| Compound | Space group | System | Functional | Remark | Total magnetic moment per atom [μB/atom] | observed |
|---|---|---|---|---|---|---|
| orthorhombic CoMo₃ | Immm | -0.5% uniaxial strain along [001] | DFT-r2SCAN | - | 0.53 | - |
| tetragonal VAu | P4/nmm | - | LDA (VWN) | - | 0.16 | - |
| Heusler MnFe₂Si | - | +1.6% biaxial strain in the (110) plane | DFT-r2SCAN | - | 1.40 | unstrained MnFe2Si (Fm-3m): saturation moment per atom 0.4625 μB (2 K, spontaneous magnetization) |
| ScCo4Zn | F-43m | +4.5% uniaxial strain along [111], other dimensions held | DFT-PBEsol | - | 0.78 | - |
| tetragonal MnVCo₆Al₄ | I4/mmm | - | TASK | doubtful | 0.55 | - |
| tetragonal Mn₃Co₄Pb | I4/mmm | - | r2SCAN+rVV10 | - | 1.66 | - |
| tetragonal FePd₂Cu | P4/mmm | -1.5% uniaxial strain along [001] | PBEsol+SOC | - | 0.89 | - |
| AlB2-type chromium diboride | - | +2.25% shear strain between [1-100] and [11-20] | DFT (LDA) | - | 0.00 | - |
| tetragonal TmBi₂Se₄Br | P4/mmm | - | DFT-PBEsol | - | 0.21 | - |
| Rh2CuNi3 | Cmmm | - | r2SCAN+rVV10 | - | 0.69 | - |
| hexagonal FeNiP | P6̄2m | +1.8% shear strain between [11-20] and [0001] | DFT-HSE06 | - | 0.99 | - |
| trigonal V₃CrSe₈ | P3̄m1 | - | DFT (LDA) | - | 0.12 | - |
| Cu2NiO2 | R-3m | - | PBEsol+SOC | - | 0.20 | - |
| isoferroplatinum (FePt₃) | - | +1.5% uniaxial strain along [110] | TPSS | not the ground state | 1.10 | unstrained FePt3 (disordered, Fm-3m): saturation moment per atom 1 μB (disordered by plastic deformation, 24.9 at.% Fe) |
| rhombohedral Ca₂Rh₃Li | R3̄m | - | DFT-r2SCAN | - | 0.16 | - |
| ErInCu4 | F-43m | on the lattice of ErAuCu4 | DFT-r2SCAN | - | 0.50 | - |
| LiRuBr6 | R-3 | - | TASK | not the ground state | 0.38 | - |
| cubic VTlF₃ | Pm3̄m | - | mTASK | - | 0.00 | - |
| tau-manganese aluminum | P4/mmm | +1% uniaxial strain along [100], other dimensions held | DFT-PBEsol | - | 1.14 | - |
| tetragonal Cs₂MnCl₄Br₂ | I4/mmm | - | AM05+U+SOC | - | 0.34 | - |
| AgCuV2O4 | P-6m2 | - | DFT-PBEsol | - | 0.11 | - |
| orthorhombic TiFePt₂ | Fmmm | - | PBEsol+SOC | - | 0.61 | - |
| orthorhombic CuSiSO₂ | Pmc2₁ | - | HSE06+D3(BJ) | - | 0.20 | - |
| tetragonal BaCuCrAs₂ | I4̄m2 | - | DFT-PBEsol | - | 0.59 | - |
| tetragonal LaMn₂Ga₂ | I4/mmm | - | DFT-r2SCAN | not the ground state | 1.48 | - |
| NiP2O6 | C2/m | - | DFT-HSE06 | - | 0.22 | - |
| Co3SiAl2 | P4/mmm | - | r2SCAN+SOC | - | 0.24 | - |
| tetragonal ZrNbFe₂ | P4/mmm | - | DFT-HSE06 | doubtful | 0.75 | - |
| orthorhombic VRuAgAu | Pmmm | - | WC | doubtful | 0.28 | - |
| rhombohedral Nb₂Mn₃Sn | R3̄m | - | DFT-HSE06 | - | 2.01 | - |
| Ag2TiCrS4 | P2/m | - | DFT-HSE06 | doubtful | 0.25 | - |
| rhombohedral CaMnF₆ | R3̄ | - | PBEsol+SOC | - | 0.37 | - |